DFT results

VOSe (P1) by r2SCAN+rVV10 => volume per atom 15.8 Å³/atom
Re3Ge (Pm-3n) by DFT (r2SCAN) => E_form 0.51 eV per atom
Ni2InAlO5 (P21) by hybrid DFT (HSE06) (remark: the magnetic order is undecided) => total magnetic moment per atom 0.06 μB/atom
cubic BaCl2 (Fm-3m) by DFT (r2SCAN) => volume per atom 33.0 Å³/atom [experiment: volume 32.95 Å³/atom (diffraction)]
CuGa3O6 (P21/c) by DFT (r2SCAN) => E_form -1.68 eV per atom
TaAs2 (P21/c) by DFT (r2SCAN) => mass density 9.09 g/cm3, energy above the convex hull of competing phases 434 meV atom⁻¹, cohesive energy (E_coh) 4.67 eV per atom, Fermi-level density of states 0.64 per eV per atom [experiment: TaAs2 (NbAs2 type, C2/m): density 10.34 g/cm³ (X-ray density, X-ray diffraction)]
VCr2Cu (P4/nmm) by DFT (r2SCAN) => volume per atom 12.8 Å³/atom
BaFe2O4 (I41/a) by DFT (r2SCAN) => compression modulus 112 GPa